Simulation summary

With PBEsol, we obtain for Rb4AuHCl2 (P2/m) a compression modulus of 14 GPa.
With r²SCAN, we obtain for V2NbC2 (C2/c) a V/N of 11.2 Å3/atom.
Calculations on MgWO4 (C2/c) with LDA yield a theoretical minimum direct band gap of 3.703 eV. Experiment gives MgWO4 (wolframite, monoclinic, P2/c) a band gap of 4.06 eV.
With r²SCAN, we obtain for Cs3AgTe (P63/m) a unit cell dimension a of 10.05 Å, a cell parameter along the c axis of 5.619 Å, a theoretical density of 4.282 g/cc, a mean NN distance of 3.447 Å, a d_min(Cs–first shell) of 3.504 Å and a maximum distance from Cs to its first-shell neighbors of 3.936 Å.
Calculations on CaZnSe2 (R-3m) with HSE06 yield a compression modulus of 63 GPa.
Calculations on YAlB (Cmcm) (on the lattice of YAlC) with WC yield a near-Fermi-level density of states (DOS, window half-width ≈ 0.2 eV) of 0.610 states/eV per atom.
Calculations on Ga5Al3P8 (P3m1) (on the lattice of Ga5Al3As8) with r²SCAN yield a mean NN distance of 2.452 Å and a mean bond length between the P site and its 4 nearest neighbours of 2.456 Å.
Calculations on Ca2Os2Ge2C (C2/m) with HSE12s yield a near-Fermi-level density of states (DOS, window half-width ≈ 0.2 eV) of 0.278 states/eV per atom.
With rVV10, we obtain for Mg2Sc2S2Se3 (P-3m1) a minimum optical phonon frequency ω_min at the Γ point (imaginary modes negative) of 13.13 1/cm.
Calculations on EuTi2Ir2 (I4/mmm) (constrained to the CaTi2Ir2 lattice) with PBEsol yield a near-Fermi-level density of states (DOS, window half-width ≈ 0.2 eV) of 1.403 states/eV per atom, a spin polarization near the Fermi level of 43.05 % and a maximum atom-resolved spin moment of 6.728 μB.
With PBEsol, we obtain for Au2CdGeSeSTe2 (Cm) a V/N of 26.8 Å3/atom.
With r2SCAN+rVV10, we obtain for BaNi3 (R-3m) (+1% [0001] uniaxial strain) a V/N of 19.0 Å3/atom.
Calculations on Ca2TeF2 (I4/mmm) with MS2 yield a theoretical band gap of 1.86 eV.
Calculations on CdAl4P4Te (R3m) (+1% [11-20] uniaxial strain) with SevenNet-0 (machine-learned potential) yield a minimum optical phonon frequency ω_min at the Γ point (imaginary modes negative) of 30.66 1/cm.
With r²SCAN, we obtain for Na2Al2S3Se (C2) (remark: without LO-TO splitting) a maximum zone-center phonon frequency (no LO-TO splitting) of 448 1/cm.
Calculations on Mg3SSe2 (Immm) with SCAN yield a theoretical minimum direct band gap of 2.624 eV.